InSbSe2Te [R3m], +2% biaxial strain in the (0001) plane, other dimensions held by PBE+D3(BJ) (remark: without LO-TO splitting) → top zone-centre optical mode 176 cm-1
cuprite Cu2O, under uniaxial strain of +3% in the [111] direction by PBE (remark: without LO-TO splitting) → top zone-centre optical mode 624 cm-1; vs measured: unstrained Cu2O (cuprite, Pn-3m): highest zone-centre phonon = 605 cm⁻¹ (single crystal, infrared reflectance with Kramers-Kronig transformation)
elpasolite Cs2NaBiF6 [Fm-3m] by PBEsol (remark: without LO-TO splitting) → top zone-centre optical mode 452 cm-1
hexagonal GaP, under uniaxial strain of +1% in the [11-20] direction by SevenNet-0+D3(BJ) (machine-learned potential) (remark: without LO-TO splitting) → top zone-centre optical mode 328 cm-1; vs measured: unstrained GaP (F-43m): highest zone-centre phonon = 364.2 cm⁻¹ (far-infrared ellipsometry)
ZrTi4N5 [R-3m] by PET-OMat-S (machine-learned potential) (remark: without LO-TO splitting) → top zone-centre optical mode 570 cm-1
Ba2HfNbO6 [P4/mmm] by MACE-MPA-0 (machine-learned potential) (remark: without LO-TO splitting) → top zone-centre optical mode 627 cm-1
tetragonal TiWRu2 [P4/mmm] by PET-MAD-S 1.6 (machine-learned potential) (remark: without LO-TO splitting) → top zone-centre optical mode 281 cm-1
GaInAsBi [P3m1], on the lattice of GaInAsSb by MACE-MPA-0 (machine-learned potential) (remark: without LO-TO splitting) → top zone-centre optical mode 232 cm-1
tetragonal Pt2NCl [P-4m2] by PBEsol (remark: without LO-TO splitting) → top zone-centre optical mode 739 cm-1
antiperovskite Cr3GaN, (001) plane strained biaxially by -3.6% by PBE (remark: without LO-TO splitting) → top zone-centre optical mode 795 cm-1
rhombohedral In6Se [R-3m] by PBEsol (remark: without LO-TO splitting) → top zone-centre optical mode 204 cm-1
monoclinic Nb3Cr2N5 [C2/m] by MACE-MPA-0 (machine-learned potential) (remark: without LO-TO splitting) → top zone-centre optical mode 474 cm-1
triclinic ScTaO4 [P-1], uniaxial ε_[100] = +1.5%, ε_⊥ = 0 by PBEsol (remark: without LO-TO splitting) → top zone-centre optical mode 779 cm-1
hexagonal InTe [P63/mmc] by PET-MAD-S 1.6+D3(BJ) (machine-learned potential) (remark: without LO-TO splitting) → top zone-centre optical mode 208 cm-1
CdZn3SeTe3 [P3m1], at 4.5 GPa by MACE-MPA-0 (machine-learned potential) (remark: without LO-TO splitting) → top zone-centre optical mode 204 cm-1
orthorhombic LiHS [Pmc21], under uniaxial strain of -3% in the [010] direction by PBEsol (remark: without LO-TO splitting) → top zone-centre optical mode 2571 cm-1
trigonal Sn3N4 [P31c] by MACE-MPA-0 (machine-learned potential) (remark: without LO-TO splitting) → top zone-centre optical mode 698 cm-1
WSSe, isolated sheet, uniaxial strain of +1% in the sheet plane, transverse to the shortest primitive vector by PBEsol (remark: without LO-TO splitting) → top zone-centre optical mode 405 cm-1
cubic TiSi [F-43m], at 12 GPa by RPBE (remark: without LO-TO splitting) → top zone-centre optical mode 373 cm-1
orthorhombic Pt10HgPbSi2 [Pmmm] by PET-OMat-S (machine-learned potential) (remark: without LO-TO splitting) → top zone-centre optical mode 353 cm-1
hexagonal TiGe [P63/mmc] by PBE (remark: without LO-TO splitting) → top zone-centre optical mode 315 cm-1
tetragonal CoPd3Ni2Si3 [I-4m2] by SevenNet-l3i5 (machine-learned potential) (remark: without LO-TO splitting) → top zone-centre optical mode 276 cm-1
CuPt-ordered InGaP2 [R3m], at 1.5 GPa by PET-OMat-S+D3(BJ) (machine-learned potential) (remark: without LO-TO splitting) → top zone-centre optical mode 363 cm-1; vs measured: InGaP2 (alloy, F-43m) at ambient pressure: highest zone-centre phonon = 372 cm⁻¹ (infrared transmission)
orthorhombic Ga2AlP3 [Imm2], shear strain of +6.75% between the [001] and [100] directions by PBE (remark: without LO-TO splitting) → top zone-centre optical mode 436 cm-1
rhombohedral MgHgS2 [R3m], (0001) plane strained biaxially by +3% by PET-MAD-S 1.6 (machine-learned potential) (remark: without LO-TO splitting) → top zone-centre optical mode 326 cm-1
WS2, isolated sheet, uniaxial strain of +1% in the sheet plane, transverse to the shortest primitive vector by PBEsol (remark: without LO-TO splitting) → top zone-centre optical mode 436 cm-1
tetragonal Ge4SSe3 [P4/mmm] by PBE (remark: without LO-TO splitting) → top zone-centre optical mode 187 cm-1
rock-salt GeC, (001) plane strained biaxially by +1.5% by PBEsol (remark: without LO-TO splitting) → top zone-centre optical mode 301 cm-1
rhombohedral InGa3Sb4 [R3m], at 4 GPa by PET-OMat-S (machine-learned potential) (remark: without LO-TO splitting) → top zone-centre optical mode 227 cm-1
cubic Au2S [Pn-3m], at 1.5 GPa by AM05 (remark: without LO-TO splitting) → top zone-centre optical mode 415 cm-1
tetragonal BiGaN2 [P4/mmm] by PET-MAD-S 1.6 (machine-learned potential) (remark: without LO-TO splitting) → top zone-centre optical mode 284 cm-1
betaII-Li3VO4, under uniaxial strain of +0.8% in the [010] direction by PBE (remark: without LO-TO splitting) → top zone-centre optical mode 819 cm-1; vs measured: unstrained Li3VO4 (Pmn21): highest zone-centre phonon = 884 cm⁻¹ (powder, infrared absorption)